Calculated properties

Task: estimate the r²SCAN result for FeO6Pb2Ta (space group Fm-3m, cubic) (remark: not the ground state).
Answer: maximum site-projected spin moment 3.964 Bohr magnetons
Experimentally, FeO6Pb2Ta (alloy, R3m) has an ordered moment of 3.08 μB (for Fe, 10 K, neutron powder diffraction).

Q: What does GGA-PBE give for a C dopant on a N site (C_N) (next to 3 Al and 3 Y) in AlInN3Y (space group P3m1, trigonal) (1 out of 12)?
A: The maximum site-projected spin moment is 0.248 Bohr magnetons.

Q: What does r²SCAN give for a neutral Al vacancy (site 2 of 3) in InAl5N6 (space group R3) (24-atom cell) (remark: doubtful)?
A: The maximum site-projected spin moment is 0.577 Bohr magnetons.

Q: What does HSE give for Cl6CrMnTl2 (space group P4/mmm, tetragonal)?
A: The maximum site-projected spin moment is 4.577 Bohr magnetons.

Q: What does r²SCAN give for the (110) surface of NbO4V (space group I4_1md, tetragonal) (9.4 Å thick film)?
A: The maximum site-projected spin moment is 1.464 Bohr magnetons.

Task: estimate the WC result for a neutral S-site vacancy (V_S) in a sheet of S2Ta (in-plane strain εxx = εyy = +4%, 36 atoms per cell).
Answer: maximum site-projected spin moment 0.003 Bohr magnetons

Q: What does rev-vdW-DF2 give for a 2D form of α-Cl3Mo (number of layers: 1)?
A: The maximum site-projected spin moment is 0.796 Bohr magnetons.

Q: What does r²SCAN give for BiFe2LaO6 (space group R3, rhombohedral)?
A: The maximum site-projected spin moment is 3.958 Bohr magnetons.

Task: estimate the optB88-vdW+U result for MnS2Zn (space group P3m1, trigonal).
Answer: maximum site-projected spin moment 4.560 Bohr magnetons

Task: estimate the r²SCAN result for La4CuNiO8 (space group Cmmm).
Answer: maximum site-projected spin moment 0.441 Bohr magnetons

Q: What does GGA-PBE give for a neutral vanadium-on-Bi antisite defect (site 2 of 2) in AsBi2O8V (space group C2, monoclinic) (24-site supercell) (remark: doubtful)?
A: The maximum site-projected spin moment is 1.814 Bohr magnetons.

Q: What does rVV10 give for a neutral W-on-S antisite (site 2 of 6) in W2MoS6 (space group Cm) (36-atom cell) (remark: doubtful)?
A: The maximum site-projected spin moment is 1.118 Bohr magnetons.

Task: estimate the LDA result for ScBi2FeO6 (space group R3).
Answer: maximum site-projected spin moment 4.083 Bohr magnetons

Task: estimate the LDA result for CrNaO2 (space group C2/m, monoclinic).
Answer: maximum site-projected spin moment 2.889 Bohr magnetons

Task: estimate the GGA-PBEsol result for a N dopant on an O site (N_O) (site 2 of 3) in GeO6Si2 (space group C2, monoclinic) (16.7% N doping) (remark: doubtful).
Answer: maximum site-projected spin moment 0.540 Bohr magnetons

Task: estimate the GGA-PBE result for a sheet of CrSiTe3.
Answer: maximum site-projected spin moment 3.061 Bohr magnetons

Task: estimate the r²SCAN result for CoMgO2 (space group Pc, monoclinic).
Answer: maximum site-projected spin moment 2.322 Bohr magnetons

Task: estimate the GGA-PBE result for a neutral S-site vacancy (V_S) (site 2 of 3) in HfS3SeZr (space group P3m1, trigonal) (24-site supercell).
Answer: maximum site-projected spin moment 0.000 Bohr magnetons

Task: estimate the GGA-PBE result for B4Fe4NiPdPt2 (space group Amm2, orthorhombic) (remark: doubtful: the cells may differ in a second way, such as a distortion that only some of them made, so their differences needn't come from the stated change).
Answer: maximum site-projected spin moment 2.513 Bohr magnetons and ΔH_mix relative to Fe2PtNiB2 (Fmm2) and Fe2PtPdB2 (Fmm2) -15.22 meV atom⁻¹

Q: What does GGA-PBE give for BaMnO6SrTi (space group Pmmm, orthorhombic)?
A: The maximum site-projected spin moment is 2.696 Bohr magnetons.

Q: What does r²SCAN give for the (11-20) surface of O3-type CrNaS2 (space group R-3m, rhombohedral) (3.5 Å thick film)?
A: The maximum site-projected spin moment is 3.071 Bohr magnetons.

Q: What does GGA-PBEsol give for InMnO8V2 (space group C2/m, monoclinic)?
A: The maximum site-projected spin moment is 2.964 Bohr magnetons.

Q: What does GGA-PBE give for a Pb dopant on a Ga site (Pb_Ga) (site 2 of 3) in AsGa6N5 (space group P31m, trigonal) (1 out of 18)?
A: The maximum site-projected spin moment is 0.143 Bohr magnetons.

Q: What does r²SCAN give for an As dopant on an O site (As_O) (site 1 of 3) in Ruddlesden–Popper Ba3O7Zr2 (1 out of 14)?
A: The maximum site-projected spin moment is 0.369 Bohr magnetons.